Compound; Space group; Case; experiment; Method; Remark; Result
W3MoSe8; Pmm2; neutral W vacancy (site 2 of 3), 24-atom cell; -; PBE+D3(BJ); doubtful: the moment doesn't fit the electron count, so bands are partly filled on this k-mesh; "net spin moment of the cell 0.751 μB; largest spin moment on one atom 0.107 μB"
TaSbO5; Amm2; neutral O-site vacancy (VO) (next to 2 Sb), 28-atom cell; -; HSE06@PBE; -; "computed widest gap near the Fermi level 2.427 eV; computed gap between filled and empty levels 2.427 eV"
NbTa2HfC4; C2/m; neutral Ta-site vacancy (VTa), 32-atom cell; -; r2SCAN meta-GGA; -; "mean outward shift of the defect site's first shell of neighbours 0.083 Å; largest shift of a host atom 0.128 Å"
ZnO; -; -; band gap 3.2 eV (wurtzite); PBE+D3(BJ); -; computed band gap 0.83 eV
WGeSi; I4mm; -; -; GGA-PBEsol; -; density of states within about 0.4 eV of the Fermi level 0.213 states/eV per atom
CoAgO2; R-3m; (11-20) surface, 4.3 Å film; -; GGA-PBEsol; -; "mean distance to the nearest neighbour 1.879 Å; distance between the film's outermost nuclei 2.747 Å; shortest distance between two atoms 1.803 Å"
SiO2; Pna21; (010) surface, 7.0 Å film; SiO2 (amorphous): electron affinity 0.9 eV (300 K, approximate); r2SCAN meta-GGA; -; electron affinity 4.07 eV
romarchite (SnO); -; -; band gap 0.7 eV; MS2; -; computed band gap 0.00 eV
NaGeN; P63mc; (11-20) surface, 9.3 Å film; -; GGA-PBE; -; "mean distance to the nearest neighbour 2.092 Å; distance between the film's outermost nuclei 9.187 Å; shortest distance between two atoms 1.834 Å"
Ba4KCsAs2Br4; Imm2; -; -; RPBE+D3; -; mean electron effective mass 0.32 m_e
K3SbS4; I-43m; -; -; r2SCAN+D3(BJ); -; "mean electronic relative permittivity 3.682; long-wavelength refractive index (mean over directions) 1.919; birefringence (extraordinary less ordinary index) 0.000"
Ca2Zn2S3Se; P3m1; (11-20) surface, 4.2 Å film; -; r2SCAN meta-GGA; doubtful: it includes the strain energy of another functional's geometry; surface energy 0.23 J/m2
MoSSe; P-6m2; -; MoSSe (P3m1): optical gap 1.68 eV (film, 1 layer, photoluminescence); PBE0; -; "computed widest gap near the Fermi level 1.900 eV; computed gap between filled and empty levels 1.900 eV"
Ta3Br8; -; 2D form; -; GGA-PBEsol; -; "lattice constant a 6.994 Å; mean distance to the nearest neighbour 2.604 Å; height between the outermost atoms 3.748 Å; mean distance from Br to its 2 nearest neighbours 2.622 Å"
Al6P2AsSb3; Pmm2; neutral Sb-site vacancy (VSb) (site 3 of 3), 48-atom cell, from the pure elements; -; GGA-PBEsol; -; formation energy 2.73 eV
In; I4/mmm; (100) surface, 13.4 Å film; -; PBEsol+D3(BJ)+SOC; -; density of states within about 0.2 eV of the Fermi level 0.465 states/eV per atom